Calculated properties

rhombohedral Tl2Ga2S3Se in R3m; r²SCAN; computed E_g: 0.4 eV
tetragonal Mg3AuAg2 in P4/mmm; HSE06; computed E_g: 0.0 eV
hexagonal VWN2 in P-62m; HSEsol; computed E_g: 0.0 eV
BaIr2Ni in R3m; r2SCAN+SOC; computed E_g: 0.0 eV
tetragonal SrLaGa4 in I-4m2, at the lattice parameters of SrLaSi4; PBEsol; computed E_g: 0.0 eV
cristobalite-type boron arsenate in I-4, under biaxial strain of -2.4% in the (110) plane; GW (G₀W₀@r2SCAN); computed E_g: 8.0 eV
tetragonal PdAuAgIn in I-4m2, -3.6% (100) biaxial strain, out-of-plane dimension fixed; optB86b-vdW; computed E_g: 0.0 eV
hexagonal PtNi5 in P-6m2, under biaxial strain of -0.75% in the (0001) plane; LDA; computed E_g: 0.0 eV
BaCaAgBi in F-43m; evGW0@r2SCAN; computed E_g: 0.4 eV
trigonal ScInGaN3 in P3m1; PBE0; computed E_g: 3.5 eV
monoclinic bismuth sulfide iodide in P2_1/m, at the lattice parameters of BiSBr; vdW-DF-C09; computed E_g: 1.2 eV; vs experiment: unstrained BiSI (Pnma): band gap = 1.51 eV (powder, diffuse reflectance)
Al2Se5 in I4/m, +2% uniaxial strain along [100], other dimensions held; HSE06; computed E_g: 2.3 eV
orthorhombic Ge2CN4 in Aea2; AM05; computed E_g: 3.7 eV
monoclinic Mg2ZnHg3Se3Te3 in Cm; HSE06; computed E_g: 0.8 eV
Fe6Ga3AlV2 in Immm; r²SCAN (remark: doubtful); computed E_g: 0.0 eV
triclinic Sr2Si3GeO10 in P-1; PBEsol+D3; computed E_g: 3.8 eV
monoclinic Sr2SnF8 in C2/m; HSE06; computed E_g: 6.9 eV
cubic cesium hexafluorocobaltate(IV) in Fm-3m; HSE06 (remark: doubtful: the run may have ended in a false, metastable or unconverged electronic or spin state); computed E_g: 3.2 eV
hexagonal aluminum antimonide in P6_3/mmc; LDA; computed E_g: 0.0 eV; vs experiment: AlSb (sphalerite, F-43m): band gap = 1.58 eV (300 K, indirect)
Cu2ZnSiS2Te2 in C2; B3LYP; computed E_g: 1.9 eV
monoclinic Tl2Cu6SeS3 in Cm; r²SCAN; computed E_g: 0.5 eV
trigonal Sr2SnSe3 in P-3m1; MS0; computed E_g: 1.7 eV
trigonal TaSnSSe3 in P3m1; HSE06+D3(BJ); computed E_g: 0.0 eV
tetragonal Cu3BiSe4 in I-42m; optB88-vdW; computed E_g: 0.0 eV